Computed values

According to r²SCAN+rVV10, Ni2Au2Se5 in P21/c has a cell volume per atom of 20 Å³/atom.
According to r²SCAN+rVV10, ZrOS in P213 has a cell volume per atom of 15 Å³/atom. In the lab, it shows a volume of 15.40 Å³/atom (diffraction).
According to r2SCAN, Sr3NiPd5 in P-3m1 has a cell volume per atom of 20 Å³/atom.
At the r2SCAN level, Ba3Ta4TcO15 in P4/mbm shows a cell volume per atom of 14 Å³/atom.
At the r2SCAN level, Mg3RuO5 in C2/m shows a cell volume per atom of 11 Å³/atom.
According to r²SCAN+U+rVV10, LiV2OF7 in P-4c2 has a cell volume per atom of 12 Å³/atom.
At the r2SCAN level, EuPtTiTe5 in Cmc21 shows a cell volume per atom of 29 Å³/atom.
According to r²SCAN+rVV10, LiBiSe2 in R-3m has a cell volume per atom of 24 Å³/atom.